Calculated properties

antimony telluride (No. 166), sheet, 3 monolayers by r2SCAN+D4 => electron affinity 4.25 eV
(100)-oriented Mg₃O₅Zn₂ surface (No. 12), 4.3 Å thick film by DFT (PBE) => electron affinity 4.08 eV
(001)-oriented rock-salt tin selenide surface, 12.0 Å thick film by r2SCAN meta-GGA => electron affinity 3.42 eV; vs experimental value: SnSe (orthorhombic (GeS-type, Pnma)): electron affinity = 4.03 eV ((100) face, photoemission plus optical absorption)
(001)-oriented NaO₆ScSi₂ surface (No. 15), 5.1 Å thick film by DFT-LDA => electron affinity 3.60 eV
silicon carbide (No. 187), sheet, 3 monolayers by r2SCAN meta-GGA => electron affinity 2.99 eV; vs experimental value: SiC (4H, P63mc): electron affinity = 3.55 eV
(110)-oriented zinc-blende mercury selenide surface (No. 216), 8.7 Å thick film by DFT-LDA => electron affinity 4.84 eV
(010)-oriented Ba₂BiO₆Ta surface (No. 12), 6.1 Å thick film by DFT (PBE) => electron affinity 2.27 eV
cesium chloride, (001) film, thickness of about 14 Å, with substitution of the outermost Cs by Ag by HSE06 hybrid DFT => electron affinity 4.31 eV